DFT results

At the RPBE level, Cu2NiO4 (space group Imma) shows a density of electronic states g(E) within roughly 0.4 eV on either side of the Fermi level of 0.659 states/eV per atom. At the PBE level, AlMo4Se8 (space group F-43m) shows a density of electronic states g(E) within roughly 0.4 eV on either side of the Fermi level of 0.376 states/eV per atom, a DOS spin polarization near EF of -26.40 % and a maximum atom-resolved spin moment of 0.205 Bohr magnetons. According to PBEsol, HfMo2N4Zr (space group Pmm2) (Pmm2 order with 62% unlike pairs) has a density of electronic states g(E) within roughly 0.4 eV on either side of the Fermi level of 0.337 states/eV per atom and an energy measured from that of the Pmm2 ordering with an unlike-pair fraction of 46% of -137.5 meV/atom. According to rev-vdW-DF2, CuFeSeTe (space group Pmm2) (+1.6% biaxial strain in the (001) plane, other dimensions held) has a density of electronic states g(E) within roughly 0.4 eV on either side of the Fermi level of 0.407 states/eV per atom, a maximum atom-resolved spin moment of 2.888 Bohr magnetons, a strain energy per atom of 2.476 meV/atom and an avg. in-plane stress (+ = tension) of 1.266 GPa. At the PBEsol level, Al2ClGa2La3 (space group Cm) (+1.6% uniaxial strain along [010], other dimensions held) shows a density of electronic states g(E) within roughly 0.4 eV on either side of the Fermi level of 0.437 states/eV per atom, a strain energy per atom of 2.136 meV/atom and a uniaxial stress (+ tensile, − compressive) of 1.938 GPa. At the LDA level, HfSi5C3Ge3 (space group Pm) shows a density of electronic states g(E) within roughly 0.4 eV on either side of the Fermi level of 0.306 states/eV per atom. At the PBEsol level, CHfNNb (space group R3m) shows a density of electronic states g(E) within roughly 0.4 eV on either side of the Fermi level of 0.322 states/eV per atom. At the r2SCAN level, Ag2V3S6Te (space group P-62m) (-1.2% uniaxial strain along [1-100]) shows a density of electronic states g(E) within roughly 0.4 eV on either side of the Fermi level of 0.423 states/eV per atom, a strain energy per atom of 1.261 meV/atom and a uniaxial stress (+ tensile, − compressive) of -1.788 GPa. According to AM05, CHfN5Zr5 (space group P3m1) (+3% uniaxial strain along [1-100]) has a density of electronic states g(E) within roughly 0.4 eV on either side of the Fermi level of 0.293 states/eV per atom. At the TPSS level, Ni8GeSi7 (space group Pm) (+2% biaxial strain in the (100) plane) shows a density of electronic states g(E) within roughly 0.4 eV on either side of the Fermi level of 0.267 states/eV per atom. At the PBE level, HfSi8TaTiV (space group Cm) (+1% uniaxial strain along [010]) shows a density of electronic states g(E) within roughly 0.4 eV on either side of the Fermi level of 0.454 states/eV per atom. According to LDA, SiSn (space group Cm) (+3% biaxial strain in the (001) plane) has a density of electronic states g(E) within roughly 0.4 eV on either side of the Fermi level of 0.428 states/eV per atom. According to PBEsol, FeMnNiPt (space group Pmmm) (+2% biaxial strain in the (001) plane) has a density of electronic states g(E) within roughly 0.4 eV on either side of the Fermi level of 0.921 states/eV per atom, a maximum atom-resolved spin moment of 3.174 Bohr magnetons, a strain energy per atom of 7.367 meV/atom and an avg. in-plane stress (+ = tension) of 4.584 GPa. At the r2SCAN+rVV10 level, SnMoS2Se2 (space group P3m1) (-0.75% biaxial strain in the (0001) plane) shows a density of electronic states g(E) within roughly 0.4 eV on either side of the Fermi level of 0.171 states/eV per atom, a strain energy per atom of 1.813 meV/atom and an avg. in-plane stress (+ = tension) of -1.615 GPa. According to LDA, high-temperature O5V3 has a density of electronic states g(E) within roughly 0.4 eV on either side of the Fermi level of 0.690 states/eV per atom, a DOS spin polarization near EF of 69.02 % and a maximum atom-resolved spin moment of 1.544 Bohr magnetons. When O5V3 (P2/c) is measured, the ordered moment is 1.28 μB (for V, the largest among four V sites, at 1.5 K, by neutron diffraction, on a powder). At the PBE level, CoNi4Si10 (space group I4/mmm) (+1% biaxial strain in the (001) plane, other dimensions held) shows a density of electronic states g(E) within roughly 0.4 eV on either side of the Fermi level of 0.260 states/eV per atom, a strain energy per atom of 2.489 meV/atom and an avg. in-plane stress (+ = tension) of 3.103 GPa.